Formula	Space group	Case	Theory	Remark	Result	observed
tetragonal MoMnNi2	P4/mmm	-	DFT-PBE	not the ground state	ρ_calc 8.798 g/cm³; average nearest-neighbor distance ⟨d_NN⟩ 2.574 Å; a-axis lattice constant 2.630 Å; lattice parameter c 7.322 Å; ⟨d_NN⟩ (Mn site, 12-fold coordination) 2.580 Å	-
CuPt-ordered GaAs0.5Sb0.5	-	-	DFT (LDA)	doubtful	ρ_calc 5.588 g/cm³	-
orthorhombic Pt3In3BC	Amm2	-	DFT-PBE	-	ρ_calc 9.209 g/cm³; average nearest-neighbor distance ⟨d_NN⟩ 2.358 Å; a-axis lattice constant 3.199 Å; unit-cell parameter b 6.779 Å; lattice parameter c 15.84 Å; ⟨d_NN⟩ (In site, 2-fold coordination) 2.915 Å	-
tetragonal LaReSbBi	I4/mmm	-	DFT-PBEsol	-	ρ_calc 10.91 g/cm³; average nearest-neighbor distance ⟨d_NN⟩ 2.979 Å; a-axis lattice constant 4.415 Å; lattice parameter c 20.49 Å; ⟨d_NN⟩ (La site, 12-fold coordination) 3.348 Å	-
tetragonal InLiZnS2	I-4m2	-	DFT-PBEsol	-	ρ_calc 4.265 g/cm³; average nearest-neighbor distance ⟨d_NN⟩ 2.564 Å; a-axis lattice constant 3.890 Å; lattice parameter c 12.93 Å; ⟨d_NN⟩ (In site, 8-fold coordination) 3.328 Å	-
Na3VO4	I-42m	-	DFT-PBEsol	-	ρ_calc 2.589 g/cm³; average nearest-neighbor distance ⟨d_NN⟩ 1.933 Å; a-axis lattice constant 4.987 Å; lattice parameter c 9.484 Å; ⟨d_NN⟩ (Na site, 4-fold coordination) 2.294 Å	Na3VO4 (cubic): density 2.722 g/cm³
tetragonal MgPb2TeO6	P4/mmm	P4/mmm atomic arrangement with 67% mixed pairs	DFT-PBE	-	ρ_calc 8.183 g/cm³; average nearest-neighbor distance ⟨d_NN⟩ 2.140 Å	-
Cd5S4Te	I4/m	-	DFT-PBEsol	-	ρ_calc 6.447 g/cm³; average nearest-neighbor distance ⟨d_NN⟩ 2.634 Å; a-axis lattice constant 8.707 Å; lattice parameter c 5.558 Å; ⟨d_NN⟩ (Cd site, 6-fold coordination) 2.765 Å	-
rhombohedral HfCoGe2Si2	R3m	-	DFT-PBE	-	ρ_calc 7.404 g/cm³; average nearest-neighbor distance ⟨d_NN⟩ 2.407 Å; a-axis lattice constant 3.749 Å; lattice parameter c 24.26 Å; ⟨d_NN⟩ (Hf site, 8-fold coordination) 2.820 Å	-
Rb2Cu2Cl3Br3	Cm	-	DFT-PBEsol	-	ρ_calc 4.160 g/cm³; average nearest-neighbor distance ⟨d_NN⟩ 2.575 Å; a-axis lattice constant 12.13 Å; unit-cell parameter b 6.890 Å; lattice parameter c 6.154 Å; conventional unit-cell parameter β 91.13 deg	-
trigonal Cs2PdC2	P-3m1	-	DFT-PBEsol	-	ρ_calc 4.653 g/cm³; average nearest-neighbor distance ⟨d_NN⟩ 2.213 Å; a-axis lattice constant 5.580 Å; lattice parameter c 5.245 Å; ⟨d_NN⟩ (Cs site, 12-fold coordination) 3.627 Å	a = 5.633 Å (X-ray powder diffraction)
WS3	Cmcm	-	DFT-r2SCAN	-	ρ_calc 3.086 g/cm³; average nearest-neighbor distance ⟨d_NN⟩ 2.157 Å; a-axis lattice constant 8.290 Å; unit-cell parameter b 9.607 Å; lattice parameter c 7.568 Å; average distance from the S site to its first coordination shell 2.193 Å	-
cinnabar-type cadmium telluride	-	-	DFT-PBEsol	-	ρ_calc 6.630 g/cm³; average nearest-neighbor distance ⟨d_NN⟩ 2.825 Å; a-axis lattice constant 4.514 Å; lattice parameter c 10.22 Å; shortest Cd nearest-neighbor distance 2.825 Å	CdTe (cubic, F-43m): density 5.86 g/cm³
hexagonal BiPd	P63/mmc	-	DFT-PBE	-	ρ_calc 11.29 g/cm³; average nearest-neighbor distance ⟨d_NN⟩ 2.875 Å; a-axis lattice constant 4.318 Å; lattice parameter c 5.744 Å; shortest Pd nearest-neighbor distance 2.872 Å	density 11.88 g/cm³ (sobolevskite, X-ray density), a = 4.23, c = 5.69 Å (sobolevskite)
rhombohedral AgAlSTe	R3m	-	DFT-PBEsol	-	ρ_calc 6.043 g/cm³; average nearest-neighbor distance ⟨d_NN⟩ 2.638 Å; a-axis lattice constant 3.748 Å; lattice parameter c 19.95 Å; ⟨d_NN⟩ (Al site, 6-fold coordination) 2.637 Å	-
trigonal WSiC2	P3m1	P3m1 atomic arrangement with 38% mixed pairs	DFT-r2SCAN	-	ρ_calc 8.457 g/cm³; average nearest-neighbor distance ⟨d_NN⟩ 1.928 Å; a-axis lattice constant 3.098 Å; lattice parameter c 22.30 Å	-